Simulation summary

When KAu2PSe4 (I222) is calculated with DFT (PBEsol), the cell volume per atom is 26.9 A^3/atom.

When TiNb3CN3 (P3m1) is calculated with PET-MAD-S 1.6 (machine-learned potential), the cell volume per atom is 10.8 A^3/atom.

We ran SevenNet-l3i5 (machine-learned potential) on BaPb3S4 (P4/mmm) and found that its cell volume per atom is 28.7 A^3/atom.

When C2F6Hg2O6S2 (P-1) (at 1.5 GPa) is calculated with HSE06+D3, the cell volume per atom is 13.8 A^3/atom. Experiment gives C2F6Hg2O6S2 (P-1) at ambient pressure a volume of 15.53 Å³/atom (diffraction).

We ran DFT (r2SCAN) on MgPb3Se3Te (Pmm2) and found that its cell volume per atom is 28.8 A^3/atom.

We ran SevenNet-0 (machine-learned potential) on NbMoRu2Co4 (Cmmm) and found that its cell volume per atom is 12.9 A^3/atom.

We ran HSE06+D3(BJ) on sulphur (I4/mmm) and found that its cell volume per atom is 21.1 A^3/atom. In the lab, S (Fddd) shows a volume of 26.15 Å³/atom (293 K, diffraction).

We ran r2SCAN+D3(BJ) on SbAs3Se6 (P21/m) (+1.6% uniaxial strain along [100]) and found that its cell volume per atom is 25.6 A^3/atom.

When NaAg2YCl6 (R3) is calculated with DFT (r2SCAN), the cell volume per atom is 25.3 A^3/atom.

When Pd3Se2 (R32) is calculated with hybrid DFT (HSE06), the cell volume per atom is 18.8 A^3/atom.

When Pd7In (I4/mmm) (at 5 GPa) is calculated with MACE-MPA-0 (machine-learned potential), the cell volume per atom is 15.5 A^3/atom.

We ran DFT (r2SCAN) on U4ReOsAl6 (P-3m1) (+1.5% uniaxial strain along [0001]) (remark: doubtful) and found that its cell volume per atom is 18.9 A^3/atom.

When Ag2ZnSnSTe3 (Cm) (-1% biaxial strain in the (001) plane) is calculated with PET-MAD-S 1.6+D3(BJ) (machine-learned potential), the cell volume per atom is 28.8 A^3/atom.

When Ba2GeSe2S2 (P21/m) is calculated with DFT (PBEsol), the cell volume per atom is 28.1 A^3/atom.

When Fe3Pt2 (P-3m1) is calculated with DFT (PBEsol), the cell volume per atom is 15.1 A^3/atom.

We ran vdW-DF2 on In3Ga5Sb5As3 (Pmm2) and found that its cell volume per atom is 32.9 A^3/atom.

We ran MACE-MPA-0 (machine-learned potential) on CsRb3P2Br10 (Pmm2) (at 0.5 GPa) and found that its cell volume per atom is 37.5 A^3/atom.

When Cs2FeBrF6 (I4/mmm) is calculated with DFT (r2SCAN), the cell volume per atom is 19.9 A^3/atom.

When SnGeIn2O5 (P3m1) is calculated with r2SCAN+rVV10, the cell volume per atom is 13.9 A^3/atom.

We ran MACE-MPA-0 (machine-learned potential) on Co3RhNi2 (P3m1) and found that its cell volume per atom is 11.7 A^3/atom.

We ran optB86b-vdW on Zr2Co2Li (Immm) and found that its cell volume per atom is 15.4 A^3/atom.

We ran DFT (r2SCAN) on CdP2 (Pna21) and found that its cell volume per atom is 23.3 A^3/atom. Measurements on it find a volume of 23.07 Å³/atom (diffraction).

When CoAgSn6 (R-3) is calculated with DFT-LDA, the cell volume per atom is 23.0 A^3/atom.

When KAu2As (Cmcm) is calculated with DFT (r2SCAN), the cell volume per atom is 28.8 A^3/atom.